First-principles data

rhombohedral InScNa2Br6 (space group #146)
functional: r²SCAN
remark: without LO-TO splitting
highest phonon wavenumber at q = 0 (without LO–TO splitting): 231 cm^-1

Rb2InBiCl6 (space group R3)
functional: HSE
calculated band gap: 2.69 eV

Ag2CdSiS4 (space group Pmn21), +3.6% shear strain between [010] and [100]
functional: optB86b-vdW
calculated lowest direct band-gap energy E_dir: 1.014 eV
measured: unstrained Ag2CdSiS4 (Pmn21): band gap 2.56 eV (powder, diffuse reflectance)

orthorhombic Ge3Si7 (space group #44)
functional: GGA-PBEsol
average volume per atom: 20.8 A^3/atom

LaScPt2Zn (space group I-4m2), +3% biaxial strain in the (001) plane, other dimensions held
functional: HSE
calculated band gap: 0.00 eV

hexagonal Ta2As (space group #189)
functional: HSE
heat of formation: -0.43 eV atom⁻¹

trigonal Ag2PbS2 (space group #164), on the lattice of BaAg2S2
functional: LDA
remark: doubtful: the gap is so narrow that the bands may be crossed or inverted
calculated lowest direct band-gap energy E_dir: 0.176 eV

As4Se2S (space group R-3m), at 1.5 GPa
functional: r²SCAN+D3(BJ)
remark: without LO-TO splitting
highest phonon wavenumber at q = 0 (without LO–TO splitting): 292 cm^-1